First-principles data

When Sn2GeSi5 (space group Cm) is calculated with PBEsol, the lattice constant a is 8.075 Å, the lattice constant b is 8.130 Å, the lattice constant c is 5.738 Å, the density is 3.971 g/cm³, the mean distance to the nearest neighbour is 2.441 Å and the β of the conventional cell is 90.24 °. We ran r²SCAN on HfZr5Au2Ag (space group No. 42) (+3% biaxial strain in the (001) plane) and found that its lattice constant a is 4.769 Å, its lattice constant b is 14.28 Å, its lattice constant c is 11.31 Å, its density is 9.801 g/cm³, its mean distance to the nearest neighbour is 2.956 Å and its shortest distance from Ag to its first shell of neighbours is 2.967 Å. As measured, RbC8 (Fddd) has a = 4.926, b = 8.532, c = 22.471 Å (X-ray diffraction, on the paper's own axes). We ran r²SCAN on RbC8 (space group Fddd) (-1.2% uniaxial strain along [010]) and found that its lattice constant a is 4.966 Å, its lattice constant b is 8.481 Å, its lattice constant c is 22.59 Å, its density is 2.536 g/cm³, its mean distance to the nearest neighbour is 1.609 Å and its shortest distance from Rb to its first shell of neighbours is 3.157 Å. Measurements on MgTi2O5 (Cmcm) find a = 3.745, b = 9.728, c = 9.99 Å (diffraction, on the paper's own axes). Measurements on unstrained MgTi2O5 (Cmcm) find a density of 3.58 g/cm³. We ran PBE on karrooite (MgTi2O5) (space group No. 63) (+1% biaxial strain in the (001) plane) and found that its lattice constant a is 3.792 Å, its lattice constant b is 9.912 Å, its lattice constant c is 10.04 Å, its density is 3.521 g/cm³, its mean distance to the nearest neighbour is 1.911 Å and its shortest distance from Ti to its first shell of neighbours is 1.824 Å. We ran PBEsol on WMo3N4 (space group P63mc) (at 5 GPa) and found that its lattice constant a is 5.644 Å, its lattice constant c is 5.638 Å, its density is 11.27 g/cm³ and its mean distance to the nearest neighbour is 2.129 Å. When CdCeRu2O6 (space group No. 155) (at 2 GPa) is calculated with PBEsol, the lattice constant a is 5.594 Å, the lattice constant c is 12.40 Å, the density is 8.161 g/cm³, the mean distance to the nearest neighbour is 2.044 Å and the mean distance from the Cd site to its 3 nearest neighbours is 2.199 Å. We ran PBE on Mg2ZnO3 (space group C2/m) (-1% biaxial strain in the (010) plane) and found that its lattice constant a is 5.192 Å, its lattice constant b is 9.131 Å, its lattice constant c is 5.183 Å, its density is 4.647 g/cm³, its mean distance to the nearest neighbour is 2.107 Å and its shortest distance from Zn to its first shell of neighbours is 2.148 Å. Measurements on unstrained S (α, orthorhombic, Fddd) find a density of 2.09 g/cm³ (298 K). We ran r2SCAN+D3(BJ) on S (space group No. 154) (+0.75% biaxial strain in the (0001) plane) and found that its lattice constant a is 7.593 Å, its lattice constant c is 4.354 Å, its density is 2.204 g/cm³, its mean distance to the nearest neighbour is 2.056 Å, its shortest distance from S to its first shell of neighbours is 2.053 Å and its longest distance from S to its first shell of neighbours is 2.062 Å. When Mg2Fe5GeC2 (space group No. 127) is calculated with PBE, the lattice constant a is 8.900 Å and the lattice constant c is 2.707 Å. We ran PBE+D3(BJ) on VReS4 (space group No. 187) (-1.5% biaxial strain in the (0001) plane) and found that its lattice constant a is 3.086 Å, its lattice constant c is 11.48 Å, its density is 6.406 g/cm³, its mean distance to the nearest neighbour is 2.357 Å, its shortest distance from Re to its first shell of neighbours is 2.396 Å and its longest distance from Re to its first shell of neighbours is 2.396 Å. We ran PBE on Ru2CoNiSi8 (space group No. 10) (at 6 GPa) and found that its lattice constant a is 6.518 Å, its lattice constant b is 3.786 Å, its lattice constant c is 6.966 Å, its density is 5.529 g/cm³, its mean distance to the nearest neighbour is 2.310 Å and its shortest distance from Si to its first shell of neighbours is 2.263 Å. When ordered Mo0.5W0.5O3 (space group No. 99) (+2.4% biaxial strain in the (110) plane) is calculated with PBEsol, the lattice constant a is 5.358 Å, the lattice constant c is 4.059 Å, the density is 5.356 g/cm³, the shortest distance from Mo to its first shell of neighbours is 1.712 Å and the strain normal to the (110) plane is -0.350 %. We ran PBEsol on Pt3NiGe2Si2 (space group Pm) and found that its lattice constant a is 5.474 Å, its lattice constant b is 3.595 Å, its lattice constant c is 6.036 Å, its density is 11.82 g/cm³, its mean distance to the nearest neighbour is 2.403 Å and its β of the conventional cell is 90.10 °. When ordered GaSe0.25S0.75 (space group No. 156) (+3.6% biaxial strain in the (0001) plane) is calculated with PBE+D3(BJ), the lattice constant a is 3.781 Å, the lattice constant c is 15.25 Å, the density is 3.994 g/cm³, the mean distance to the nearest neighbour is 2.421 Å, the shortest distance from S to its first shell of neighbours is 2.404 Å and the longest distance from S to its first shell of neighbours is 2.407 Å. We ran PBE+U on Na2Ni3VO8 (space group No. 7) and found that its lattice constant a is 5.848 Å, its lattice constant b is 4.991 Å, its lattice constant c is 12.62 Å and its β of the conventional cell is 115.6 °. When BeBrCl (space group No. 46) is calculated with PBE+D3(BJ), the lattice constant a is 5.338 Å, the lattice constant b is 5.434 Å, the lattice constant c is 10.13 Å, the density is 2.811 g/cm³ and the mean distance to the nearest neighbour is 2.080 Å.